First-principles data

Crystal & Symmetry & System & Method & Remark & Result & measured \\
\hline
MnFePtNi & Pmmm & - & PBEsol & - & maximum first-shell bond length around platinum 2.602 Å & - \\
Pd$_3$Al & Pm$\bar{3}$m, #221 & - & PET-OMAD-S (machine-learned potential) & - & bulk modulus K 176 GPa & - \\
Ba$_2$Ni$_2$Pd$_2$Sb$_3$ & I$\bar{4}$m2, #119 & - & PBEsol & - & bulk modulus K 76 GPa & - \\
A15 V$_3$Ge & Pm$\bar{3}$n, #223 & +0.5% uniaxial strain along [110] & BLYP & - & calculated band gap E$_g$ 0.0 eV & unstrained V3Ge (Pm-3n): band gap 0 eV (a metal, no gap) \\
PbCdSSe & Cm, #8 & - & r²SCAN & - & directional harmonic mean hole mass ⟨1/m$_h$*⟩⁻¹ 0.320 m0 & - \\
Zr$_2$FeNi$_9$ & P4/mmm, #123 & - & r2SCAN+rVV10 & doubtful: it includes the strain energy of another functional's geometry & formation energy from the elements -0.3 eV atom⁻¹ & - \\
Co$_5$Ru$_4$ & I4/mmm, #139 & on the lattice of Co5Pt4 & r²SCAN & - & magnetization M 1.4 μ_B/atom & - \\
BiRuF$_6$ & R$\bar{3}$, #148 & - & r²SCAN & - & length of lattice vector a 5.220 Å; cell parameter along the c axis 15.12 Å; crystallographic density D$_x$ 5.921 g cm⁻³; mean nearest-neighbour (NN) spacing 2.034 Å & - \\
BaZnSn3 & I4mm & - & PBEsol & - & volume 28 Å³/atom & - \\
C$_5$H$_4$As$_2$O$_3$Se$_2$ & P$\bar{1}$, #2 & at 2 GPa & HSE06+D3 & - & electron effective mass m* 1.48 m0 & - \\
Nb$_3$Sb$_2$ & R$\bar{3}$m, #166 & at 4 GPa & PBEsol & - & near-Fermi-level density of states (DOS, window half-width ≈ 0.2 eV) 0.714 states/eV per atom & - \\
BiCl$_5$ & P6$_3$/mmc, #194 & - & r²SCAN & doubtful: it includes the strain energy of another functional's geometry & formation energy from the elements -0.6 eV atom⁻¹ & - \\
YAuSnS$_3$ & Cmcm, #63 & - & WC & - & directional harmonic mean hole mass ⟨1/m$_h$*⟩⁻¹ 0.328 m0 & - \\
Fe$_2$NiSn$_3$ & Cmmm, #65 & - & PBEsol & - & lowest q = 0 optical phonon frequency ν$_{opt}$ (minus sign if imaginary) 86.48 cm-1 & - \\
Ag$_2$CuF$_4$ & Cmce, #64 & +1% biaxial strain in the (001) plane & r²SCAN & - & length of lattice vector a 9.320 Å; crystallographic density D$_x$ 5.447 g cm⁻³; mean nearest-neighbour (NN) spacing 2.036 Å; shortest Ag nearest-neighbour distance 2.404 Å & - \\
LaPtGa$_2$ & Cmcm, #63 & - & PBEsol & - & volume 21 Å³/atom & - \\
In$_4$P & P$\bar{3}$m1, #164 & - & TM & - & formation energy from the elements 0.0 eV atom⁻¹ & - \\
Lu3Al7 & Cmmm & - & PBEsol & - & formation energy from the elements -0.3 eV atom⁻¹ & - \\
C8H24Cl2AuN4O8 & P-1 & - & HSE06+D3(BJ) & doubtful: the cells may be in different spin or electronic states, so their differences needn't come from the stated change & calculated band gap E$_g$ 0.0 eV & - \\
CaCo2AsP & I4mm & - & MACE-MPA-0 (machine-learned potential) & doubtful: it relaxed to a cell whose proportions differ from the given one's by over 8% & bulk modulus K 60 GPa & - \\
C2Cl4N3As & Cmcm & - & rVV10 & - & calculated band gap E$_g$ 2.4 eV & - \\
Ge2SnSSe2 & C2 & C2 order with 50% unlike pairs & r²SCAN & - & volume 24 Å³/atom & - \\
TaMo$_7$ & Immm, #71 & - & PBEsol & without LO-TO splitting & top zone-centre optical mode 267 cm-1 & - \\
YPd & Cmcm, #63 & on the lattice of YCu & PBEsol & - & bulk modulus K 110 GPa & - \\